Simulation summary

| crystal | symmetry | case | method | remark | result | observed |
|---|---|---|---|---|---|---|
| Ba<sub>3</sub>(AsO<sub>4</sub>)<sub>2</sub> (barium arsenate) | R-3m, no. 166 | (0001) facet | r2SCAN | - | H<sub>2</sub>O adsorption energy -0.77 eV | - |
| CaFe<sub>2</sub>O<sub>4</sub> (calcium ferrite) | Pnma, no. 62 | - | r2SCAN+U | - | max. atomic moment 3.97 Bohr magnetons; magnetization 0.00 T; energy of the lowest non-ferromagnetic order relative to the ferromagnetic state -96 meV per magnetic atom | ordered moment = 4 μB (for Fe, 4.2 K) |
| HgBeO<sub>2</sub> | P2<sub>1</sub>, no. 4 | - | r2SCAN | - | r2SCAN high-frequency relative permittivity 4.64 | - |
| BaSr<sub>2</sub>BiIBr<sub>2</sub> | P4/mmm, no. 123 | (0 0 1) facet | r2SCAN | - | surface formation energy 0.20 J/m2 | - |
| PdCu<sub>4</sub>ZnSb | P4/nmm, no. 129 | - | r2SCAN | - | theoretical density 9.22 g cm⁻³; formation energy ΔE<sub>cp</sub> relative to the most competing phases 70 meV/atom; cohesive energy of the solid 3.49 eV atom⁻¹; N(E<sub>F</sub>) 0.33 per eV per atom | - |
| PbSnO3 | R-3 | - | HSE06 | - | smallest vertical energy difference, up to 5 eV, between the electron band and the next band near the conduction band edge in HSE06 0.41 eV | - |
| Ta<sub>2</sub>Ru<sub>4</sub>SnGe | I4<sub>1</sub>/amd, no. 141 | (1 0 3) facet | r2SCAN | - | work function φ 4.03 eV | - |
| CaLa<sub>5</sub>Si<sub>12</sub>ON<sub>21</sub> | P1, no. 1 | - | HSE06 | - | calculated band gap 4.45 eV | - |
| Ir10Au22Be15 | Pm | - | r2SCAN | - | volume 13.9 A^3/atom | - |
| Hf<sub>5</sub>Ru<sub>8</sub>In<sub>5</sub> | Cmmm, no. 65 | - | r2SCAN | - | volume 17.3 A^3/atom | - |
| GeSi4H2 | P3m1 | - | HSE06 | - | calculated band gap 1.03 eV | - |
| Ag2ZnSiO4 | Pc | (110) surface | r2SCAN | - | surface formation energy 0.69 J/m2 | - |
| Mn<sub>2</sub>FeB<sub>2</sub> | P4/mbm, no. 127 | - | r2SCAN | - | particle elongation (Gibbs–Wulff construction) 1; Wulff shape flatness 1.05; relative area of the most exposed facet family in the Wulff construction 36 %; weighted surface energy of the Wulff shape 2.76 J/m2; formation energy E<sub>f</sub> of 5 nm NPs -0.145 eV atom⁻¹; sphericity of the Wulff shape 0.96 | - |
| palmierite-type strontium phosphate | - | - | HSE06 | - | volume 12.9 A^3/atom | volume = 12.76 Å³/atom (diffraction) |
| Cu<sub>2</sub>GeI<sub>4</sub> | R-3m, no. 166 | - | r2SCAN+rVV10 | - | volume 30.1 A^3/atom | - |
| CaV<sub>2</sub>O<sub>4</sub> | Fddd, no. 70 | - | r2SCAN+U | - | O vacancy formation energy E<sub>vac</sub> at the surface 5.39 eV | - |
| NaSn2I5 | Pbam | interstitial H | the study of a defect (r2SCAN, against HSE06's band edges) | - | defect formation energy at mid-gap under the most favorable growth conditions 1.54 eV | - |
| Na7TlCl8 | P4/mmm | - | r2SCAN+rVV10 | - | theoretical density 2.88 g cm⁻³; formation energy ΔE<sub>cp</sub> relative to the most competing phases 41 meV/atom; cohesive energy of the solid 3.29 eV atom⁻¹ | - |
| wurtz-stannite Cu<sub>2</sub>MgSiS<sub>4</sub> | - | (0 1 0) facet | r2SCAN | - | surface formation energy 0.27 J/m2 | - |
| Zr2Ta2C3 | C2/m | - | r2SCAN | - | calculated band gap 0.00 eV | - |
| Y<sub>7</sub>Ni<sub>8</sub>TiOF<sub>39</sub> | P2, no. 3 | - | r2SCAN+U | - | magnetic moment per atom 0.00 μB/atom | - |
| Na2ZnSnO4 | Pc | - | r2SCAN | - | theoretical density 4.22 g cm⁻³; formation energy ΔE<sub>cp</sub> relative to the most competing phases 122 meV/atom; cohesive energy of the solid 4.00 eV atom⁻¹ | - |
| LuThSi<sub>2</sub> | C2/c, no. 15 | (2 2 -1) facet | r2SCAN | - | work function φ 3.52 eV | - |
| Mn<sub>2</sub>Pt<sub>5</sub>Cd<sub>3</sub> | P4/mmm, no. 123 | - | r2SCAN | - | magnetic moment per atom 0.00 μB/atom | - |
| TaW | Cmmm, no. 65 | - | r2SCAN+rVV10 | - | magnetic moment per atom 0.00 μB/atom | - |
| Na<sub>2</sub>Th<sub>2</sub>Ir<sub>5</sub>Si<sub>5</sub> | Amm2, no. 38 | - | r2SCAN+rVV10 | - | volume 18.5 A^3/atom | - |
| O7 Pb1 Sm2 Zr1 | Ama2 | - | HSE06 | 4f levels left out | calculated band gap 3.53 eV | - |
| NaLi11Cu5AgSn6 | P3m1 | - | r2SCAN | - | magnetic moment per atom 0.00 μB/atom | - |
| In<sub>4</sub>Se<sub>5</sub> | Pbcm, no. 57 | - | r2SCAN+rVV10 | - | formation energy -0.61 eV atom⁻¹ | - |
| CoIr<sub>4</sub> | P6<sub>3</sub>/mmc, no. 194 | - | r2SCAN | - | bulk elastic modulus 337 GPa | - |
| Rh<sub>7</sub>Au<sub>5</sub>Be<sub>10</sub> | Amm2, no. 38 | - | r2SCAN | - | bulk elastic modulus 192 GPa | - |
| Ti<sub>3</sub>WN<sub>4</sub> | I-43m, no. 217 | - | r2SCAN | - | shear modulus 176 GPa; modulus of elasticity 443 GPa | - |